DFT results

| Crystal | Space group | Case | Method | Remark | Result | expt. |
|---|---|---|---|---|---|---|
| Pd3AgCu2 | P4/mmm | - | HISS | - | DOS near EF (about ±0.4 eV) 0.234 states/eV per atom | - |
| Co | #225 | W at a substitutional site (W_{Co}), 1 in every 27 substituted | DFT-PBEsol | doubtful | total magnetization of the cell 38.09 μ_B | - |
| CoZrSi(010) slab | #62 | 7.6 Å thick film | DFT-HSE06 | - | work function 4.2 eV | - |
| chalcopyrite SnZnAs2 | - | substitutional Ni on the Sn site (Ni_{Sn}), 1 in every 8 substituted | r2SCAN+rVV10 | - | calculated gap between the highest occupied and lowest unoccupied levels 0.000 eV | - |
| Ga2NiBa | #11 | - | DFT (LDA) | - | DOS near EF (about ±0.4 eV) 0.598 states/eV per atom | - |
| PbLaO2Cl(010) slab | #11 | 8.2 Å thick film | SCAN | - | conduction band minimum below the vacuum level 2.0 eV | - |
| PdYGe2 | #12 | substitutional Ni on the Pd site (Ni_{Pd}), 1 in every 8 substituted | r2SCAN+rVV10 | doubtful: the cells may differ in a second way, such as a distortion that only some of them made, so their differences needn't come from the stated change | DOS near EF (about ±0.4 eV) 0.312 states/eV per atom | - |
| In2BiSbTe6 | #6 | sheet, layer count 1 | rev-vdW-DF2 | doubtful | conduction band minimum below the vacuum level 4.9 eV | - |
| Al4Pt2RhRu(110) slab | #99 | 6.5 Å thick film | DFT-HSE06 | - | DOS near EF (about ±0.2 eV) 0.248 states/eV per atom | - |
| Mo4W3Ta | #47 | substitutional vanadium on the W site (site 2 of 2), 1 in every 12 substituted | r2SCAN+SOC | - | DOS near EF (about ±0.4 eV) 0.440 states/eV per atom | - |
| VMgO2 | #141 | - | DFT (LDA) | - | maximum local spin moment 2.644 μ_B | - |
| InGaSSe | Cm | sheet, 1 layer | HSE06@PBE | - | calculated band-gap energy 2.5 eV | - |
| Ca4Sr4Ba | #139 | substitutional La on the Sr site (La_{Sr}), 1 in every 12 substituted | DFT-PBEsol | - | DOS near EF (about ±0.4 eV) 1.464 states/eV per atom | - |
| SnNa2F6 | #136 | neutral Na self-interstitial (Na_{i}), 36-atom supercell, elemental reference states | DFT-PBEsol | - | formation energy E_f -0.3 eV | - |
| Bi5Sn2Sr4(100) slab | #10 | 16.0 Å thick film | MS0 | doubtful | DOS near EF (about ±0.2 eV) 0.579 states/eV per atom | - |
| CuAg2NTe4 | #113 | - | DFT-r2SCAN | - | mean atomic volume 26 Å3/atom | - |
| Sc2MnS4 | Fd-3m | - | DFT-r2SCAN | not the ground state | lattice parameter a 10.61 Å | a = 10.606 Å (diffraction) |
| 1T-VS2 | P-3m1 | W substituting for V, 1 in 9 | rVV10 | - | lattice parameter a 3.242 Å; length of lattice vector c 5.854 Å; avg. dopant–NN distance (6 neighbors) 2.458 Å; change in cell volume per atom 0.411 % | - |
| HgZn2SSe2 | I-4m2 | - | Stillinger-Weber (force field) | - | mean atomic volume 24 Å3/atom | - |
| InSeO3F | #11 | substitutional P on the O site (P_{O}) (2-fold site), 1 in every 12 substituted | DFT-HSE06 | - | calculated widest band gap in the vicinity of the Fermi level 1.962 eV; calculated gap between the highest occupied and lowest unoccupied levels 1.962 eV; total magnetization of the cell 1 μ_B; maximum local spin moment 0.461 μ_B | - |
| Y8C2Bi3Sb | #38 | - | DFT-PBEsol | - | formation energy per atom -0.8 eV atom⁻¹ | - |
| GaAlSi2O6 | #157 | - | DFT-r2SCAN | - | mean atomic volume 11 Å3/atom | - |
| MgV2O4 | I41/amd | W substituting for V, 1 in 8 | DFT-r2SCAN | doubtful: the cells may differ in a second way, such as a distortion that only some of them made, so their differences needn't come from the stated change | DOS near EF (about ±0.4 eV) 0.320 states/eV per atom | - |
| Cu3Ag5 | #166 | - | DFT (LDA) | - | DOS near EF (about ±0.4 eV) 0.303 states/eV per atom | - |